Relaxed structures from a DFT study of La on B's site in BN (F-43m)

They can include metastable forms, forms that only their symmetry keeps from distorting, and reference structures, such as a clean host or a free molecule. Many lattices were held, and may come from another functional.

A supercell with the defect (31 B, 1 La and 32 N atoms, charge +2), relaxed in r2SCAN:
64
Lattice="0 7.2267 0 -7.2267 0 0 0 0 7.2267" pbc="T T T"
B -5.286 1.94 0.037
La -7.042 0.185 0.185
N -2.712 0.894 0.895
N -0.884 2.693 0.899
N -4.44 2.786 0.924
N -6.332 4.514 0.895
N -2.744 4.483 0.897
N -4.534 6.343 0.899
N -1.134 6.093 1.01
N -5.952 1.275 1.275
B -3.571 1.83 1.83
B -1.819 3.603 1.808
B -5.397 3.655 1.83
B -0.033 5.35 1.832
B -3.623 5.408 1.808
B -1.877 7.194 1.832
B -5.286 0.037 1.941
B -7.19 1.94 1.941
N -0.884 0.898 2.693
N -2.696 2.713 2.714
N -4.513 4.53 2.714
N -0.914 4.489 2.725
N -6.328 6.343 2.693
N -2.738 6.313 2.725
N -4.44 0.924 2.787
N -6.303 2.786 2.787
B -1.819 1.808 3.603
B -3.61 3.616 3.617
B -0.005 3.629 3.63
B -5.418 5.408 3.603
B -1.823 5.404 3.608
B -3.597 7.222 3.63
B -0.009 7.217 3.609
B -5.397 1.83 3.655
N -6.332 0.894 4.515
N -2.744 0.897 4.483
N -4.513 2.713 4.53
N -0.914 2.725 4.489
N -6.33 4.483 4.483
N -2.717 4.51 4.51
N -4.502 6.313 4.489
N -0.92 6.307 4.49
B -0.033 1.832 5.35
B -0.023 5.342 5.342
B -5.395 7.194 5.35
B -1.884 7.203 5.342
B -3.623 1.808 5.408
B -5.418 3.603 5.408
B -1.823 3.608 5.404
B -3.619 5.404 5.404
N -1.134 1.01 6.093
N -6.217 6.093 6.093
N -4.534 0.898 6.343
N -6.328 2.693 6.343
N -2.738 2.725 6.313
N -4.502 4.489 6.313
N -0.92 4.49 6.307
N -2.737 6.307 6.307
B -1.877 1.832 7.194
B -3.597 3.629 7.222
B -0.009 3.609 7.217
B -5.395 5.35 7.194
B -1.884 5.342 7.203
B -3.618 7.217 7.217

A supercell with the defect (107 B, 1 La and 108 N atoms, charge +2), relaxed in r2SCAN:
216
Lattice="0 10.84 0 -10.84 0 0 0 0 10.84" pbc="T T T"
B -7.21 0.007 0.007
B -5.414 1.814 0
B -8.883 1.957 0.049
B -10.833 3.63 0.007
B -3.63 3.631 0
B -7.173 3.667 0.002
B -9.026 5.426 0
B -5.413 5.427 0.001
B -7.209 7.21 0
La -10.655 0.185 0.183
N -6.314 0.913 0.913
N -2.715 0.891 0.891
N -4.513 2.714 0.906
N -0.875 2.701 0.906
N -8.028 2.812 0.935
N -9.927 4.526 0.913
N -6.297 4.543 0.909
N -2.709 4.514 0.905
N -8.126 6.326 0.906
N -4.527 6.313 0.904
N -0.909 6.318 0.903
N -9.949 8.125 0.891
N -6.326 8.131 0.905
N -2.77 8.07 0.898
N -4.522 9.931 0.903
N -8.139 9.965 0.906
N -1.142 9.698 1.021
N -9.555 1.285 1.288
B -5.414 0 1.813
B -7.156 1.845 1.844
B -3.62 1.813 1.813
B -5.402 3.631 1.816
B -1.813 3.622 1.818
B -8.995 3.684 1.844
B -7.209 5.438 1.816
B -3.616 5.419 1.811
B 0 5.426 1.813
B -9.027 7.22 1.813
B -5.421 7.224 1.811
B -1.83 7.199 1.809
B -7.218 9.027 1.818
B -3.641 9.01 1.809
B -0.033 8.955 1.84
B -1.885 10.807 1.84
B -8.884 0.049 1.957
B -10.791 1.956 1.957
N -4.514 0.906 2.715
N -0.875 0.906 2.702
N -6.291 2.733 2.732
N -2.705 2.709 2.709
N -8.107 4.549 2.732
N -4.508 4.522 2.716
N -0.903 4.524 2.718
N -9.934 6.326 2.715
N -6.318 6.332 2.716
N -2.716 6.315 2.715
N -8.131 8.135 2.709
N -4.525 8.124 2.715
N -0.915 8.096 2.74
N -6.316 9.937 2.718
N -2.744 9.925 2.74
N -9.934 9.964 2.702
N -8.028 0.936 2.812
N -9.904 2.812 2.812
B -10.833 0.007 3.631
B -3.63 0.001 3.631
B -5.401 1.817 3.63
B -1.813 1.818 3.622
B -7.206 3.634 3.634
B -3.611 3.62 3.62
B -9.023 5.438 3.63
B -5.413 5.427 3.62
B -1.812 5.421 3.619
B -7.22 7.229 3.62
B -3.618 7.222 3.616
B 0.001 7.21 3.631
B -9.022 9.027 3.622
B -5.419 9.028 3.619
B -1.818 9.022 3.633
B -7.173 0.001 3.667
B -8.995 1.845 3.684
B -10.838 3.667 3.667
N -9.927 0.913 4.527
N -6.297 0.91 4.543
N -2.709 0.905 4.514
N -8.107 2.733 4.549
N -4.508 2.716 4.522
N -0.903 2.718 4.524
N -9.93 4.543 4.543
N -6.313 4.526 4.526
N -2.71 4.518 4.517
N -8.124 6.332 4.522
N -4.516 6.324 4.519
N -0.906 6.317 4.521
N -9.935 8.131 4.514
N -6.322 8.13 4.517
N -2.717 8.123 4.518
N -8.122 9.937 4.524
N -4.523 9.934 4.521
N -0.903 9.937 4.513
B -9.026 0 5.426
B -5.413 0.001 5.426
B -7.209 1.817 5.438
B -3.616 1.812 5.418
B 0 1.814 5.426
B -9.023 3.631 5.438
B -5.413 3.621 5.426
B -1.812 3.619 5.421
B -7.219 5.427 5.426
B -3.615 5.421 5.42
B 0.001 5.426 5.426
B -9.028 7.224 5.418
B -5.419 7.225 5.42
B -1.814 7.219 5.416
B -7.221 9.028 5.421
B -3.621 9.026 5.416
B -0.003 9.027 5.415
B -1.813 10.837 5.415
N -8.125 0.906 6.326
N -4.527 0.905 6.313
N -0.909 0.903 6.318
N -9.934 2.715 6.326
N -6.318 2.716 6.332
N -2.716 2.715 6.315
N -8.124 4.522 6.332
N -4.516 4.519 6.324
N -0.906 4.521 6.317
N -9.935 6.313 6.313
N -6.321 6.324 6.324
N -2.714 6.319 6.319
N -8.125 8.124 6.315
N -4.521 8.126 6.319
N -0.91 8.119 6.308
N -9.937 9.931 6.318
N -6.319 9.934 6.317
N -2.721 9.93 6.308
B -7.209 0.001 7.21
B -9.027 1.813 7.22
B -5.421 1.812 7.224
B -1.829 1.809 7.198
B -7.219 3.621 7.229
B -3.618 3.617 7.222
B 0.001 3.631 7.21
B -9.028 5.419 7.224
B -5.419 5.421 7.225
B -1.814 5.417 7.219
B -7.223 7.222 7.222
B -3.621 7.219 7.218
B -0.006 7.195 7.194
B -9.031 9.011 7.198
B -5.423 9.026 7.219
B -1.825 9.015 7.201
B -3.645 10.834 7.194
B -0.014 10.825 7.206
N -9.948 0.892 8.124
N -6.326 0.905 8.131
N -2.77 0.899 8.07
N -8.131 2.709 8.135
N -4.524 2.715 8.124
N -0.914 2.74 8.096
N -9.935 4.514 8.131
N -6.322 4.518 8.131
N -2.717 4.518 8.124
N -8.125 6.316 8.124
N -4.521 6.319 8.126
N -0.91 6.308 8.119
N -9.941 8.07 8.07
N -6.322 8.123 8.124
N -2.723 8.117 8.118
N -8.1 9.926 8.096
N -4.532 9.93 8.119
N -0.924 9.916 8.098
B -0.023 8.94 8.939
B -1.9 10.817 8.939
B -7.217 1.819 9.027
B -3.641 1.809 9.011
B -0.032 1.84 8.954
B -9.021 3.623 9.027
B -5.418 3.62 9.028
B -1.818 3.633 9.022
B -7.22 5.422 9.028
B -3.621 5.417 9.027
B -0.002 5.416 9.027
B -9.031 7.199 9.011
B -5.423 7.219 9.027
B -1.825 7.201 9.015
B -7.207 9.022 9.022
B -3.639 9.015 9.015
B -9 10.808 8.954
B -5.424 10.837 9.027
N -1.144 1.018 9.695
N -9.822 9.696 9.695
N -4.522 0.903 9.931
N -6.316 2.718 9.938
N -2.744 2.74 9.926
N -8.122 4.524 9.938
N -4.522 4.521 9.935
N -0.903 4.513 9.937
N -9.937 6.318 9.931
N -6.319 6.318 9.935
N -2.721 6.308 9.93
N -8.1 8.096 9.926
N -4.532 8.119 9.93
N -0.923 8.099 9.917
N -6.327 9.937 9.937
N -2.741 9.917 9.917
N -8.139 0.906 9.965
N -9.934 2.701 9.965
B -1.886 1.84 10.806
B -1.813 5.415 10.837
B -3.645 7.195 10.835
B -0.014 7.207 10.825
B -1.9 8.94 10.818
B -9 8.954 10.806
B -5.424 9.027 10.837
B -3.633 10.826 10.825

A supercell with the defect (31 B, 1 La and 32 N atoms, charge +2), relaxed in HSE06 with r2SCAN's correction to the forces for the k-mesh:
64
Lattice="0 7.1949 0 -7.1949 0 0 0 0 7.1949" pbc="T T T"
B -5.255 1.94 0.04
La -6.997 0.197 0.196
N -2.697 0.894 0.896
N -0.876 2.683 0.9
N -4.415 2.78 0.926
N -6.3 4.498 0.896
N -2.726 4.468 0.898
N -4.511 6.319 0.9
N -1.12 6.075 0.998
N -5.919 1.276 1.277
B -3.55 1.827 1.825
B -5.367 3.644 1.825
B -1.804 3.594 1.803
B -0.025 5.334 1.825
B -3.601 5.391 1.803
B -1.861 7.17 1.825
B -5.255 0.042 1.937
B -7.153 1.94 1.937
N -0.876 0.898 2.685
N -2.68 2.706 2.707
N -4.489 4.515 2.707
N -0.905 4.474 2.716
N -6.297 6.319 2.685
N -2.72 6.289 2.716
N -4.415 0.925 2.781
N -6.27 2.78 2.781
B -3.575 0 3.618
B -5.367 1.828 3.642
B -1.804 1.805 3.592
B -3.589 3.606 3.603
B 0 3.62 3.618
B -5.39 5.39 3.592
B -1.81 5.385 3.593
B -0.004 7.191 3.596
N -6.3 0.894 4.499
N -2.726 0.896 4.47
N -4.489 2.706 4.516
N -0.905 2.714 4.476
N -6.298 4.468 4.47
N -2.701 4.493 4.495
N -4.48 6.289 4.476
N -0.913 6.282 4.473
B -0.025 1.827 5.332
B -0.023 5.323 5.321
B -5.368 7.17 5.332
B -1.872 7.172 5.321
B -3.601 1.805 5.388
B -5.39 3.594 5.388
B -1.81 3.595 5.382
B -3.599 5.385 5.382
N -1.12 0.998 6.077
N -6.197 6.075 6.077
N -4.511 0.898 6.321
N -6.297 2.683 6.321
N -2.72 2.715 6.291
N -4.48 4.474 6.291
N -0.913 4.472 6.283
N -2.723 6.282 6.283
B -1.861 1.827 7.168
B -3.575 3.62 7.193
B -0.004 3.599 7.189
B -5.368 5.334 7.168
B -1.872 5.323 7.169
B -3.596 7.191 7.189

A supercell with the defect (31 B, 1 La and 32 N atoms, charge +2), relaxed in PBEsol with r2SCAN's correction to the forces for the k-mesh:
64
Lattice="0 7.2134 0 -7.2134 0 0 0 0 7.2134" pbc="T T T"
B -5.273 1.94 0.038
La -7.022 0.191 0.187
N -2.703 0.896 0.898
N -0.878 2.69 0.902
N -4.427 2.786 0.929
N -6.317 4.51 0.898
N -2.735 4.479 0.901
N -4.523 6.335 0.902
N -1.129 6.084 1.017
N -5.931 1.282 1.285
B -3.56 1.832 1.83
B -1.809 3.603 1.807
B -5.381 3.653 1.83
B -0.025 5.349 1.831
B -3.611 5.404 1.807
B -1.864 7.188 1.831
B -5.274 0.041 1.938
B -7.172 1.94 1.938
N -0.878 0.9 2.692
N -2.687 2.713 2.714
N -4.5 4.526 2.714
N -0.908 4.484 2.725
N -6.313 6.335 2.692
N -2.729 6.305 2.725
N -4.427 0.928 2.788
N -6.285 2.786 2.788
B -1.809 1.81 3.6
B -3.598 3.615 3.612
B -0.001 3.629 3.626
B -5.403 5.404 3.6
B -1.815 5.399 3.603
B -3.585 7.212 3.626
B -0.003 7.21 3.606
B -5.381 1.832 3.651
N -6.317 0.896 4.512
N -2.735 0.9 4.48
N -4.5 2.713 4.528
N -0.908 2.723 4.486
N -6.313 4.478 4.48
N -2.708 4.505 4.507
N -4.49 6.305 4.486
N -0.914 6.299 4.487
B -0.024 1.833 5.347
B -0.021 5.338 5.336
B -5.38 7.189 5.347
B -1.875 7.192 5.336
B -3.61 1.81 5.402
B -5.403 3.603 5.402
B -1.814 3.606 5.396
B -3.607 5.399 5.396
N -1.13 1.015 6.085
N -6.198 6.083 6.085
N -4.523 0.9 6.337
N -6.313 2.69 6.337
N -2.729 2.723 6.307
N -4.49 4.485 6.307
N -0.914 4.485 6.301
N -2.728 6.299 6.301
B -1.864 1.833 7.186
B -3.585 3.629 7.21
B -0.003 3.609 7.208
B -5.38 5.349 7.186
B -1.875 5.338 7.19
B -3.604 7.21 7.208
